PBEsol gives zinc-blende magnesium selenide (F-43m) an atomic volume of 26.2 Å^3/atom. PET-OMat-S (machine-learned potential) gives orthorhombic ordered Sn0.5Ge0.5 (Imm2) an atomic volume of 30.0 Å^3/atom. PBE predicts that orthorhombic Fe3PtNi2 (Cmmm) has an atomic volume of 12.2 Å^3/atom. PET-OMat-S (machine-learned potential) gives trigonal CrPtTe2 (P-3m1) an atomic volume of 21.9 Å^3/atom. MACE-MPA-0+D3(BJ) (machine-learned potential) predicts that rhombohedral bismuth selenide has an atomic volume of 28.3 Å^3/atom. Experimentally, it has a volume of 28.38 Å³/atom (diffraction). PET-OMAD-S (machine-learned potential) gives monoclinic CdIn2 (C2/m) (remark: doubtful: it relaxed to a cell whose proportions differ from the given one's by over 8%) an atomic volume of 24.2 Å^3/atom. PET-OMat-S (machine-learned potential) predicts that orthorhombic ordered PtGe0.5Si0.5 (Pmc2_1) has an atomic volume of 16.1 Å^3/atom. MACE-MPA-0 (machine-learned potential) gives tetragonal ZrMnAuIn (P4mm) an atomic volume of 18.7 Å^3/atom. r²SCAN gives cubic YLu3Ni4Sb4 (P-43m) an atomic volume of 20.4 Å^3/atom. PBE predicts that rhombohedral Sc3InGa2Al2O12 (R3) has an atomic volume of 10.7 Å^3/atom. PBE gives MoPH (P-6m2) an atomic volume of 11.3 Å^3/atom. rev-vdW-DF2 predicts that monoclinic ordered Sn0.5Ge0.5Sb2S1.5Te2.5 (Pm) has an atomic volume of 29.0 Å^3/atom. LDA gives NaZnSb (P4/nmm) an atomic volume of 22.4 Å^3/atom. Experiment gives it a volume of 24.61 Å³/atom (diffraction). PET-OMat-S (machine-learned potential) gives orthorhombic TaW3Mo (Fmm2) an atomic volume of 16.4 Å^3/atom. MACE-MPA-0 (machine-learned potential) gives tetragonal MnFeGe4 (I422) an atomic volume of 15.0 Å^3/atom. PBE predicts that cubic W4GaS8 (F-43m) has an atomic volume of 18.1 Å^3/atom.